Simulation summary

1. SrZnBi2 (space group I4/mmm): r²SCAN+rVV10 volume 29.3 Å^3/atom
2. Tl(HF)2(AsF6)F2 (space group P2_1/c): r²SCAN+rVV10 volume 11.8 Å^3/atom [experimental value: volume 12.52 Å³/atom (200 K, diffraction)]
3. Ca2ScPuO6 (space group P2_1/c): r²SCAN volume 13.2 Å^3/atom
4. Y2Ga2Al (space group C2/m): r²SCAN volume 21.7 Å^3/atom
5. Sr3Rh2Zn9 (space group Immm): r²SCAN volume 19.7 Å^3/atom
6. K3FeTe2O9 (space group P-3m1): r²SCAN+U volume 12.2 Å^3/atom
7. YAgGe2 (space group P4/mmm): r²SCAN volume 19.8 Å^3/atom
8. Rb3TlO3 (space group P2_1/c): r²SCAN volume 22.9 Å^3/atom
9. Sc8MgC5 (space group C2/m): r²SCAN volume 16.8 Å^3/atom
10. LiCa2ReN4 (space group P2_1/m): r²SCAN volume 13.3 Å^3/atom
11. K8CaPo6 (space group I-42m): r²SCAN+rVV10 volume 39.3 Å^3/atom
12. Sc2ZrTe4 (space group C2/m): r²SCAN+rVV10 volume 28.2 Å^3/atom
13. Rb3CuCd2Cl9 (space group C2/m): r²SCAN+U+rVV10 volume 26.2 Å^3/atom
14. LiLa2Rh4P3 (space group P-4m2): r²SCAN volume 16.7 Å^3/atom
15. Na3Eu3Bi2Sb (space group P-62m): r²SCAN+rVV10 volume 31.1 Å^3/atom
16. K3NpSn2Se6 (space group C2/m): r²SCAN+rVV10 volume 29.3 Å^3/atom
17. NiCo3Se4 (space group P-43m): r²SCAN volume 19.8 Å^3/atom
18. C7H5I2O2Re (space group C2/m): r²SCAN+rVV10 volume 15.2 Å^3/atom [experimental value: volume 15.91 Å³/atom (293 K, diffraction)]
19. Sc2VCo2 (space group C2/c): r²SCAN volume 15.9 Å^3/atom
20. CaLaNi6Pt2B2 (space group P6/mmm): r²SCAN volume 13.5 Å^3/atom
21. La2Rh2Ag (space group Immm): r²SCAN volume 22.4 Å^3/atom
22. Ir2CrGa (space group P4/mmm): r²SCAN volume 13.7 Å^3/atom
23. NaLiTl2Te2 (space group Ibam): r²SCAN+rVV10 volume 30.0 Å^3/atom
24. Mg8InGa2 (space group P-1): r²SCAN volume 21.0 Å^3/atom